Computed values

Q: What does DFT-HSE06 give for LuMn2Sb2 [P-3m1, #164]?
A: The net magnetic moment is 0.0 μB/atom.

Task: estimate the revPBE0+SOC result for ThCdNAs [R-3m, #166] (+0.75% uniaxial strain parallel to [11-20]).
Answer: volume 21 Å³/atom

Task: estimate the DFT-HSE06 result for Sr2NiO3 [Immm, #71].
Answer: calculated band gap 2.7 eV

In experiments on unstrained ZrPt3 (Pm-3m), the volume is 15.88 Å³/atom (diffraction).
Q: What does DFT-HSE06 give for Cu3Au-type ZrPt3 ((001) biaxial strain, ε = -1.5%)?
A: The volume is 16 Å³/atom.

Task: estimate the OFR2 result for YTiB4 [P6/mmm, #191] (lattice parameters set to YZrB4 values).
Answer: calculated band gap 0.0 eV

Q: What does DFT-r2SCAN give for BAl2N3 [Cmc2_1, #36]?
A: The calculated smallest direct gap is 5.480 eV.

In experiments on unstrained Ta2Co (I4/mcm), the volume is 15.49 Å³/atom (diffraction).
Q: What does PET-OMAD-S (machine-learned potential) give for Ta2Co [I4/mcm] (+2% biaxial strain in the (110) plane)?
A: The volume is 15 Å³/atom.

Q: What does DFT-PBEsol give for Rb3CuI2 [Immm, #71] ((001) biaxial strain, ε = +1.5%)?
A: The volume is 47 Å³/atom.

Q: What does DFT-r2SCAN give for Cd3Hg3S2Se4 [P-3m1, #164] (remark: without LO-TO splitting)?
A: The highest zone-center phonon frequency is 256 cm-1.

Q: What does r2SCAN+D3(BJ) give for AlPOSe3 [P1, #1] (remark: doubtful)?
A: The hole mass (harmonic mean over directions) is 1.134 m_e.

Task: estimate the DFT-r2SCAN result for MgGeO3 ilmenite (-2% uniaxial strain parallel to [0001]).
Answer: mean transverse strain 0.346 %

Q: What does PET-MAD-S 1.6 (machine-learned potential) give for La2PtAl3 [R-3m, #166] (at 1 GPa)?
A: The volume is 21 Å³/atom.

In the lab, Pt3Al (Pm-3m) shows a = 3.876 Å (Cu3Au type). In the lab, Pt3Al (phase not stated) shows a density of 17.453 g/cm³ (X-ray).
Task: estimate the DFT-r2SCAN result for Pt3Al [Pm-3m, #221].
Answer: lattice constant a 3.889 Å, density 17.28 g/cm³, mean distance to the nearest neighbour 2.750 Å, shortest distance from Al to its first shell of neighbours 2.750 Å and longest distance from Al to its first shell of neighbours 2.750 Å

Task: estimate the DFT-r2SCAN result for ordered Hf0.5Zr0.5O2 [P-4m2, #115] ([001], [110] shear strain component = +4.5%).
Answer: lowest optical phonon at the zone centre (negative if imaginary) 93.22 cm⁻¹

Q: What does PET-MAD-S 1.6 (machine-learned potential) give for LiBiF6 [P312, #149]?
A: The bulk modulus is 26 GPa.

Q: What does MEAM (force field) give for L12 TiAl3 [Pm-3m, #221] (+1% uniaxial strain parallel to [110])?
A: The volume is 16 Å³/atom.

Task: estimate the TASK result for YScIn2N4 [I4/mmm, #139].
Answer: mean electron effective mass 0.12 m_e

Task: estimate the MACE-MPA-0 (machine-learned potential) result for NbVTa2 [Fm-3m, #225] (remark: without LO-TO splitting).
Answer: highest zone-center phonon frequency 179 cm-1

Task: estimate the DFT (LDA) result for Al3B2As5 [R3m] (-1.2% biaxial strain in the (10-10) plane).
Answer: calculated smallest direct gap 0.508 eV

Q: What does DFT-r2SCAN give for Au2AgSn3In2 [P-4m2, #115]?
A: The density of states within about 0.2 eV of the Fermi level is 0.389 states/eV per atom.

Task: estimate the DFT-PBEsol result for ZnSc2Au [Fm-3m, #225].
Answer: volume 18 Å³/atom

Q: What does DFT-r2SCAN give for Zr2CoSi2 [C2/m] (-2% uniaxial strain along [100])?
A: The lattice constant a is 9.720 Å, the lattice constant b is 3.905 Å, the lattice constant c is 9.420 Å, the density is 6.274 g/cm³, the mean distance to the nearest neighbour is 2.464 Å and the shortest distance from Si to its first shell of neighbours is 2.255 Å.

Task: estimate the r2SCAN+SOC result for HfZn3 [P4/mmm, #123] (remark: doubtful).
Answer: mean Fermi velocity 7.032 10⁵ m/s

Q: What does DFT-r2SCAN give for Ba2CdWO6 [I4/m, #87] (at 6 GPa)?
A: The lowest optical phonon at the zone centre (negative if imaginary) is 49.17 cm⁻¹, the mean electronic relative permittivity is 4.479, the long-wavelength refractive index (mean over directions) is 2.116 and the birefringence (extraordinary less ordinary index) is 0.008.